Computed values

GGA-PBE predicts that Fe₂Co₃Cu₃ (P4mm, tetragonal) (+2.4% biaxial strain in the (001) plane) has a lattice strain Δd/d_0 of the (001) planes of -3.582 %. r2SCAN+rVV10 gives Ga3AlP4 (R3m) (at 1.5 GPa) a direction-averaged hole mass m_h (harmonic mean) of 0.284 mₑ. rev-vdW-DF2 predicts that boron phosphide (BP) (P6̄m2, hexagonal) has a compression modulus of 71 GPa. In experiments on BP (F-43m), the bulk modulus is 172 GPa. PBEsol0 gives Al₄PAs₃ (Amm2, orthorhombic) (on the lattice of Ga4PAs3) a calculated bandgap energy of 2.7 eV.